Mg<sub>2</sub>SnGeO<sub>6</sub> in No. 146, at 2 GPa by revPBE+D3(BJ) (remark: doubtful: the cell isn't fully relaxed) → calculated E<sub>g</sub> (direct) 3.215 eV
Li3TaO4 in Pmn21 by HSEsol → calculated E<sub>g</sub> (direct) 6.902 eV; vs measured: Li3TaO4 (alloy, Fm-3m): smallest direct gap = 4.95 eV (diffuse reflectance)
SnGe<sub>5</sub>N<sub>8</sub> in No. 6, -2.4% biaxial strain in the (001) plane by r2SCAN → calculated E<sub>g</sub> (direct) 2.112 eV
YInN<sub>2</sub> in No. 166 by WC → calculated E<sub>g</sub> (direct) 1.653 eV
Al<sub>8</sub>P<sub>5</sub>As<sub>3</sub> in No. 6, on the lattice of Ga8P5As3 by PBE0@PBE → calculated E<sub>g</sub> (direct) 3.099 eV
SiZr2GeO8 in Pmm2, at 2 GPa by LDA → calculated E<sub>g</sub> (direct) 1.585 eV
CuAu-ordered AlGaN<sub>2</sub> in No. 115 by PBEsol+D3 → calculated E<sub>g</sub> (direct) 2.906 eV
Ga3P2As in P3m1, on the lattice of Al3P2As by GLLB-SC → calculated E<sub>g</sub> (direct) 2.224 eV
Sc<sub>2</sub>GaN<sub>3</sub> in No. 6 by PBE → calculated E<sub>g</sub> (direct) 2.770 eV
Hf<sub>2</sub>SnPtS<sub>8</sub> in No. 10 by HSE06@PBE → calculated E<sub>g</sub> (direct) 1.578 eV
Ba<sub>3</sub>HfZr<sub>2</sub>O<sub>9</sub> in No. 123 by HSE06@PBE → calculated E<sub>g</sub> (direct) 5.335 eV
Sn4GeS5Se5 in P3m1, -1.5% biaxial strain in the (0001) plane by PBEsol+D3 (remark: doubtful: the gap is so narrow that the bands may be crossed or inverted) → calculated E<sub>g</sub> (direct) 0.599 eV